First-principles data

At the DD-r2SCANH with spin-orbit coupling level, CdSb-type ZnAs (geometry optimized with r2SCAN) shows a calculated minimum direct band gap of 1.30 eV.
According to DD-r2SCANH with spin-orbit coupling, trigonal CaI2 in P-3m1 (geometry optimized at the r²SCAN+rVV10 level) has a calculated minimum direct band gap of 6.14 eV.
In experiments on Pb5S2I6 (C2/m), the optical gap is 2.0 eV (single crystal, 298 K, approximate value, reflectance). At the mTASK level, monoclinic Pb5S2I6 in C2/m (geometry optimized at the r²SCAN+rVV10 level) shows a calculated minimum direct band gap of 3.15 eV.
According to r2SCANh, Cr2(SO4)3 in R-3 has a calculated minimum direct band gap of 4.38 eV.
According to r2SCAN0, monoclinic InBr3 in C2/m has a calculated minimum direct band gap of 5.08 eV.
According to B3LYP, NiTa2O6 in P42/mnm (on the r2SCAN+U structure) has a calculated minimum direct band gap of 4.80 eV.
According to BEEF-vdW, Cs2AgBiCl6 double perovskite in Fm-3m has a calculated minimum direct band gap of 2.95 eV.
Experiment gives CsDyZnTe3 (Cmcm) a band gap of 2.12 eV (orthorhombic, approximate). At the DD-r2SCANH level, orthorhombic CsDyZnTe3 in Cmcm (geometry optimized at the r²SCAN+rVV10 level) (remark: 4f levels left out) shows a calculated minimum direct band gap of 2.54 eV.
Measurements on MgSiP2 (I-42d) find a band gap of 2.34 eV (chalcopyrite, UV-vis-NIR transmittance). According to PBE0, chalcopyrite MgSiP2 in I-42d (geometry optimized with r2SCAN) has a calculated minimum direct band gap of 2.67 eV.
According to LC-ωPBE, tetragonal Rb2Cu2TiS4 in P42/mcm (geometry optimized with r2SCAN) has a calculated minimum direct band gap of 7.77 eV.
Measurements on NaF (Fm-3m) find a band gap of 11.6 eV (NaCl structure). At the B3LYP level, rock-salt NaF in Fm-3m (on the r2SCAN structure) shows a calculated minimum direct band gap of 8.85 eV.
According to rev-vdW-DF2, monoclinic LiN3 in C2/m has a calculated minimum direct band gap of 4.10 eV.
According to PBE0, tetragonal K2ZnSn2Se6 in P4/ncc (geometry optimized at the r²SCAN+rVV10 level) has a calculated minimum direct band gap of 3.24 eV.
At the r2SCAN0 level, orthorhombic FeOCl in Pmmn (cell and atomic positions from r²SCAN+U+rVV10) shows a calculated minimum direct band gap of 4.33 eV.
At the HSEsol level, rock-salt MnO shows a calculated minimum direct band gap of 3.67 eV.
At the G0W0@r2SCAN level, spinel CdIn2O4 (geometry optimized with r2SCAN) shows a calculated minimum direct band gap of 2.84 eV.
When CdSiAs2 (I-42d) is measured, the band gap is 1.6 eV. According to QSGW with the vertex, chalcopyrite CdSiAs2 (geometry optimized with r2SCAN) has a calculated minimum direct band gap of 1.56 eV.
In the lab, Si3N4 (Fd-3m) shows a band gap of 4.85 eV (powder, soft X-ray emission and absorption). At the TASK level, spinel Si3N4 (geometry optimized with r2SCAN) shows a calculated minimum direct band gap of 4.90 eV.
According to G0W0@r2SCAN, plus r2SCAN's shift by spin-orbit coupling, triclinic NbBr5 in P-1 (geometry optimized at the r²SCAN+rVV10 level) has a calculated minimum direct band gap of 2.95 eV.
In experiments on LaPO4 (P21/c), the band gap is 8.7 eV. At the DFT (r2SCAN) level, monoclinic LaPO4 shows a calculated minimum direct band gap of 5.39 eV.
At the hybrid DFT (HSE06) level, orthorhombic GeS2 (remark: it relaxed far from the starting structure) shows a calculated minimum direct band gap of 3.63 eV.
At the DFT-PBEsol level, monoclinic K2Sn2S5 in C2/c shows a calculated minimum direct band gap of 1.69 eV.
According to rVV10, cubic Ag7AsS6 in P213 has a calculated minimum direct band gap of 0.29 eV.
In experiments on Li2In2GeS6 (Cc), the band gap is 3.45 eV (powder). At the r2SCANh level, monoclinic Li2In2GeS6 in Cc (geometry optimized with r2SCAN) shows a calculated minimum direct band gap of 3.11 eV.